DFT results

Task: estimate the r²SCAN0 result for Ca2Hf3O8 (C2/m) (remark: without LO-TO splitting).
Answer: highest optical phonon frequency at Γ 681 cm⁻¹

Task: estimate the r²SCANh result for α-AgGaO2 (R-3m).
Answer: atomic volume 11.9 Å3/atom
As measured, AgGaO2 (Pna21) has a volume of 13.59 Å³/atom (293 K, diffraction).

Task: estimate the Boltzmann equation in r²SCAN+rVV10 result for BeCdSn$_2$Sb$_4$ (No. 121) (remark: without scattering by electrons).
Answer: anisotropy factor κ$_{lat}$(max)/κ$_{lat}$(min) at T = 300 K from the BTE with the r2SCAN meta-GGA 1.16, worst-direction phonon thermal conductivity k$_{ph}$ at 300 K (Boltzmann transport, r2SCAN) 9.63 W/m-K and isotropically averaged lattice contribution to the thermal conductivity at 300 K (vdW-corrected r2SCAN) 10.7 W/m-K

Task: estimate the r²SCANh result for tetragonal spinel CuCr$_2$O$_4$.
Answer: calculated VBM–CBM gap 1.56 eV

Q: What does r2SCAN give for a (11-21) slab of CTGS (Ca$_3$Ga$_3$TaSi$_2$O$_{14}$)?
A: The surface energy is 1.16 J/m².

Q: What does r2SCAN give for beta-MoB2 (R-3m)?
A: The theoretical density is 7.13 g/cm^3, the formation energy with respect to competing phases is -50 meV per atom, the E$_{coh}$ per atom is 6.43 eV/atom and the N(E$_F$) is 0.31 per eV per atom.
Experiment gives it a density of 7.12 g/cm³ (rhomb). Experiment gives MoB2 (hexagonal, P6/mmm) a cohesive energy of 6.55 eV per atom (atomization energy from thermochemical data at 298 K).

Q: What does r²SCAN+rVV10 give for Ba2SrO3 (Immm)?
A: The theoretical density is 5.78 g/cm^3, the formation energy with respect to competing phases is 21 meV per atom and the E$_{coh}$ per atom is 5.37 eV/atom.

Task: estimate the r2SCAN result for Ti$_2$Tc$_3$ (No. 139).
Answer: rms electron velocity at the Fermi level 6.03 10⁵ m/s, plasma energy along the a direction 5.44 eV, b-axis plasma frequency 5.44 eV and plasma frequency ω$_p$ along c 4.17 eV

Task: estimate the r²SCAN, intrinsic part, bands filled at 300 K result for PbTe$_3$ (No. 123).
Answer: unconventional spin Hall conductivity (r²SCAN, spin polarisation along the spin flow) 3 ħ/e S/cm and spin Hall conductivity (r2SCAN) -97 ħ/e S/cm

Task: estimate the r²SCAN, for one domain at 0 K result for Mg3MoN4 (Pmn21).
Answer: magnitude of the longitudinal piezoelectric coefficient d$_{33}$ along c 15.3 pC/N

Task: estimate the HSE06, with r²SCAN's spin-orbit correction result for HgCd2Te2Se (Cmc21).
Answer: calculated bandgap of the photodiode absorber 0.82 eV

Task: estimate the r²SCANh result for TiGe$_2$O$_6$ (No. 15).
Answer: static dielectric constant κ 10.2